formula	symmetry	system	functional	remark	result	measured
orthorhombic InAlPAs	Pmm2	-0.5% biaxial strain parallel to (001)	r2SCAN+D4	-	volume 24 Å³ per atom	-
trigonal GaAlN2	P3m1	+2.4% biaxial strain parallel to (0001)	HSE06@PBE	-	calculated smallest direct gap 3.829 eV	-
NbMo2	I4/mmm	-	PBEsol	-	volume 16 Å³ per atom	-
rhombohedral NaAs3	R-3m	-	LDA	-	lowest optical phonon at the zone centre (negative if imaginary) -90.06 cm⁻¹	-
tetragonal Zn2SSe	P-4m2	biaxially strained by +4.5% in the (001) plane, cell otherwise fixed	PBE+D3(BJ)	-	energy relative to the unstrained cell 35.11 meV/atom; mean in-plane stress, positive in tension 5.616 GPa	-
cubic MgO	Fm-3m	-	r2SCAN+D3(BJ)	-	calculated smallest direct gap 5.878 eV	band gap = 7.8 eV
rock-salt NaBr	Fm-3m	at 4 GPa	PBEsol	-	mean electron mass 0.29 electron masses	-
fcc Cu	-	biaxially strained by +1.6% in the (001) plane, cell otherwise fixed	MACE-MPA-0 (machine-learned potential)	-	energy relative to the unstrained cell 5.094 meV/atom; mean in-plane stress, positive in tension 4.083 GPa	-
tetragonal HfZrCAs	P4/mmm	-	PBEsol	without LO-TO splitting	top optical phonon 387 cm⁻¹	-
tetragonal Ga2AlBN4	P-42m	-	rev-vdW-DF2	-	volume 10 Å³ per atom	-
B2 ScCu	-	-	PBEsol	-	density of states within about 0.2 eV of the Fermi level 0.680 states/eV per atom; mean Fermi velocity 4.825 10⁵ m/s; Drude plasma energy (mean over directions) 5.247 eV; resistivity times mean free path, ρλ (mean over directions) 9.515 10⁻¹⁶ Ω m²	-
face-centered cubic Li	-	-	WC	-	density of states within about 0.2 eV of the Fermi level 0.490 states/eV per atom; mean Fermi velocity 8.024 10⁵ m/s; Drude plasma energy (mean over directions) 6.696 eV; resistivity times mean free path, ρλ (mean over directions) 9.318 10⁻¹⁶ Ω m²	Li (Im-3m): plasma energy = 6.4 eV (Drude fit to optical data)
1T-LiTiS2	P-3m1	-	WC	-	energy of formation -1.7 eV per atom	-
rock-salt TiC	Fm-3m	-	r2SCAN	-	density of states within about 0.2 eV of the Fermi level 0.129 states/eV per atom; Drude plasma energy (mean over directions) 3.816 eV; resistivity times mean free path, ρλ (mean over directions) 23.28 10⁻¹⁶ Ω m²	-
Ti2InC	P63/mmc	at 2.5 GPa	PBE+SOC	-	density of states within about 0.2 eV of the Fermi level 0.307 states/eV per atom	-
Li2ZrN2	P-3m1	-	PBEsol	-	mean electron mass 0.71 electron masses	-
tetragonal NbTa2C3	I4/mmm	-	PBEsol	-	density of states within about 0.2 eV of the Fermi level 0.281 states/eV per atom; shear modulus (Hill average) 237.8 GPa; Young's modulus (Hill average) 577.3 GPa; elastic constant C11 643.3 GPa; elastic constant C12 258.9 GPa; elastic constant C13 112.2 GPa	-
δ′-NbN	P6_3/mmc	+1.2% biaxial strain parallel to (0001)	PBEsol	-	resistivity times mean free path, ρλ (in the basal plane) 22.55 10⁻¹⁶ Ω m²; resistivity times mean free path, ρλ (along c) 15.01 10⁻¹⁶ Ω m²; energy relative to the unstrained cell 6.894 meV/atom; mean in-plane stress, positive in tension 8.518 GPa	-
trigonal Hg2ZnS3	P3m1	-	SevenNet-0 (machine-learned potential)	-	bulk modulus 51 GPa	-
B3 AlP	-	-	PBE	-	calculated band gap 1.6 eV	band gap = 2.45 eV (300 K)
rocksalt ZrN	-	+0.5% uniaxial deformation along [110]	r2SCAN	-	volume 12 Å³ per atom	unstrained ZrN (Fm-3m): volume = 11.99 Å³/atom (diffraction)
α-YC2	-	-	PBE	-	density of states within about 0.2 eV of the Fermi level 0.255 states/eV per atom; mean Fermi velocity 9.338 10⁵ m/s	-
Pd2In3	P-3m1	-	r2SCAN	-	energy of formation -0.6 eV per atom	formation enthalpy = -285 kJ/mol, or -0.591 eV per atom (at 300 K, by direct drop calorimetry)
trigonal SrSn2Si2	P-3m1	-	r2SCAN	-	density of states within about 0.2 eV of the Fermi level 0.232 states/eV per atom	-